Computed values

Within PBEsol, Ta2NbCo6Ga3 (Immm) is found to have a DOS within ~0.4 eV of E_F of 0.524 states/eV per atom, a spin polarization near the Fermi level of -0.30 %, a Hill shear modulus of 92.98 GPa, an aggregate Young's modulus Y (VRH) of 244.7 GPa, a maximum zone-centre phonon frequency ω_max of the modelled cell of 249.1 1/cm and a maximum spin magnetic moment on a single atom of 1.016 Bohr magnetons. SiCl3 (R-3) (at 6 GPa) was studied in HSE06+D3, where its lowest optical phonon frequency at Γ (imaginary shown as negative) equals 56.44 1/cm. Within HSEsol+SOC, InSnSb (P3m1) (+1.5% uniaxial strain parallel to [0001]) (remark: doubtful) is found to have an E_strain of 0.679 meV atom⁻¹. Ta3W2V (P4/mmm) was studied in LDA, where its DOS within ~0.2 eV of E_F equals 0.981 states/eV per atom. Gd3RbTl2S6 (C2/m) was studied in B1WC, where its maximum spin magnetic moment on a single atom equals 6.847 Bohr magnetons. Within PET-OMat-S (machine-learned potential), LaCuGa (Imm2) is found to have a V/N of 21.7 Å³ per atom. ordered Cs0.5Rb0.5H2N (Pm) was studied in PBEsol (remark: doubtful), where its hole conductivity effective mass (directional harmonic mean) equals 1.714 m_e. Ti5Te (C2/m) (on the lattice of Zr5Te) was studied in r2SCAN (remark: without LO-TO splitting), where its top zone-centre optical mode equals 216 1/cm. Within PBEsol, Al7P2As5 (R3m) is found to have a static relative permittivity of 11.2. YSeO (Cmce) was studied in r2SCAN, where its formation energy per atom equals -2.80 eV per atom. Within SevenNet-l3i5 (machine-learned potential), Sc3Sn (P6_3/mmc) is found to have a V/N of 23.0 Å³ per atom. Within r2SCAN+D4, cubic rubidium magnesium trichloride (-0.5% isotropic strain within the (110) plane) (remark: without LO-TO splitting) is found to have a top zone-centre optical mode of 287 1/cm. post-perovskite calcium metastannate (+2% [100] uniaxial strain, lateral dimensions fixed) was studied in LMBJ, where its calculated lowest direct bandgap equals 4.421 eV. Within PBEsol, ordered Zr0.5Ti0.5ZnSi2 (P4mm) is found to have an electron-phonon resistivity at 300 K of 41.7 μΩ cm. Zr2N2O (I4/mmm) was studied in PBEsol (remark: doubtful), where its lattice thermal conductivity κ_L along c at room temperature equals 13.89 W m⁻¹ K⁻¹. In5AlN3P3 (P3m1) was studied in MS-B86bl, where its calculated energy gap equals 0.00 eV. Within r2SCAN, ZrVSi2O7 (C2) is found to have a formation energy per atom of -3.05 eV per atom. Within r2SCAN, wurtzite cadmium monoxide (+4.5% isotropic strain within the (10-10) plane) is found to have a V/N of 16.5 Å³ per atom. In the lab, unstrained CdO (Fm-3m) shows a volume of 12.95 Å³/atom (diffraction). Al4BSb5 (Imm2) was studied in vdW-DF-cx, where its calculated lowest direct bandgap equals 0.458 eV. Within PBEsol, ordered AgTe0.5S1.5 (Cc) is found to have a V/N of 21.9 Å³ per atom. Experimentally, it has a volume of 22.90 Å³/atom (diffraction). Within r2SCAN, FrNa2AsS4 (I-42m) is found to have a static relative permittivity of 6.8. Within PBEsol, Y2Ag2Ga (Cmmm) (at the lattice parameters of Y2Cu2Ga) (remark: without LO-TO splitting) is found to have a top zone-centre optical mode of 240 1/cm. Lu2InBiO6 (R3) was studied in r2SCAN, where its calculated energy gap equals 2.93 eV. Cu2HgTiSe2Te2 (Fmm2) was studied in PET-OMAD-S (machine-learned potential), where its V/N equals 25.3 Å³ per atom.